* CuMnO2 (space group P-1): WC largest on-site spin moment 3.446 μB; vs experimental value: ordered moment = 3.05 μB (triclinic, magnetically ordered, powder, for Mn, earlier neutron diffraction)
* Sr2RuAlO6 (space group Fm-3m): MS2 (remark: not the ground state) largest on-site spin moment 1.911 μB
* cubic perovskite TlNiF3 (space group Pm-3m), biaxial ε∥ = -2%, (110) plane: DFT (PBEsol) (remark: doubtful: the result may have an error that comes from the set-up or the analysis) largest on-site spin moment 1.541 μB
* RaMoF6 (space group R-3m): r2SCAN meta-GGA largest on-site spin moment 1.733 μB
* Mn3WO6 (space group R-3), -1.5% axial strain in the [11-20] direction: HSE06 hybrid DFT (remark: not the ground state) largest on-site spin moment 4.562 μB; vs experimental value: unstrained Mn3WO6 (Ni3TeO6-type, R3): ordered moment = 4.4 μB (for Mn, 5 K, neutron powder diffraction)
* Cu2NiSnO4 (space group P2/m), spins up-down-up-down: r2SCAN meta-GGA largest on-site spin moment 1.631 μB, energy measured from the state obtained with initially parallel spins -5.528 meV per Ni atom
* La2FeAlO6 (space group C2/m): optB88-vdW largest on-site spin moment 3.911 μB
* C8H5NiS5 (space group P2_1): PBEsol+SOC largest on-site spin moment 0.354 μB, largest orbital moment magnitude on any atom 0.022 μB
* Pb2CoTeO6 (space group R-3), +1.2% axial strain in the [0001] direction: DFT (PBEsol) largest on-site spin moment 2.535 μB, total energy per atom referenced to zero strain 0.895 meV per atom, σ_uniaxial (tensile > 0) 2.047 GPa; vs experimental value: unstrained Pb2CoTeO6 (monoclinic ordered double perovskite, P21/c): ordered moment = 2.43 μB (for Co, 5 K, neutron powder diffraction)
* RuGaF6 (space group R-3): r2SCAN-L largest on-site spin moment 0.864 μB
* NaMoIn2F6 (space group P4/mmm), P4/mmm order with 33% unlike pairs: DFT (PBEsol) largest on-site spin moment 2.453 μB, relative energy E_rel (reference: Fm-3m ordering) 73.20 meV per atom
* NiGaF5 (space group Immm): HLE17 largest on-site spin moment 1.765 μB
* Ba2ScFeO6 (space group Fm-3m): HSE06 hybrid DFT largest on-site spin moment 2.839 μB
* Rb2CoF4 (space group I4/mmm), collinear AFM, moments changing sign from one (101) plane to the next: r2SCAN meta-GGA largest on-site spin moment 2.745 μB
* Pb2CuWO6 (space group C2/m): MS2 largest on-site spin moment 0.726 μB
* Co2Ir2NiAg (space group Amm2), spiral magnetic structure, 120° turn angle: DFT (PBEsol) largest on-site spin moment 1.349 μB, density of electronic states g(E) within roughly 0.4 eV on either side of the Fermi level 1.565 states/eV per atom